Calculated properties

| compound | space group | case | method | remark | volume [Å³/atom] | lab value |
|---|---|---|---|---|---|---|
| FrNa2LiCu2P2 | C2/m | at 2 GPa | DFT (PBEsol) | - | 21.0 | - |
| lithium thioantimonate | I4/mmm | at 1.5 GPa | SevenNet-l3i5 (machine-learned potential) | - | 17.4 | - |
| Mn5Ga2Ge | I-4m2 | +2% biaxial strain in the (001) plane | MACE-MPA-0 (machine-learned potential) | not the ground state | 13.2 | - |
| TiGeO4 | I-4 | - | r2SCAN+D3(BJ)-ATM | - | 19.6 | - |
| Cu2NiSn | R3m | at 10 GPa | hybrid DFT (HSE06) | - | 12.9 | Cu2NiSn (Fm-3m) at ambient pressure: volume 13.26 Å³/atom (diffraction) |
| Si5C2Sn3 | Cm | at 10 GPa | DFT (r2SCAN) | - | 17.1 | - |
| GeCN2 | P63/mmc | - | DFT (PBEsol) | - | 13.2 | - |
| strontium zirconate | R3c | - | MACE-MPA-0 (machine-learned potential) | - | 14.5 | SrZrO3 (Pnma): volume 13.79 Å³/atom (diffraction) |
| strontium orthostannate | P21/c | -0.8% uniaxial strain along [010] | SevenNet-0 (machine-learned potential) | - | 17.1 | - |
| TaCo2Al | Fm-3m | - | SevenNet-l3i5 (machine-learned potential) | - | 13.2 | - |
| Li2HgSiS2Se2 | Aem2 | - | DFT (PBEsol) | - | 22.2 | - |
| Mg3SnZn3O7 | R3m | - | SevenNet-0 (machine-learned potential) | - | 13.1 | - |
| Sr2LuBiO6 | C2/m | -1.6% biaxial strain in the (010) plane | PET-OMat-S (machine-learned potential) | - | 14.7 | - |
| O3-sodium cobalt oxide | R-3m | - | PET-OMat-S (machine-learned potential) | - | 9.6 | - |
| Cu2HgTiS4 | I-42m | +0.75% uniaxial strain along [100] | WC | - | 19.9 | - |
| HgGaCl4 | P-1 | +2.4% uniaxial strain along [100] | CHGNet 0.3.0+D3(BJ) (machine-learned potential) | - | 27.1 | - |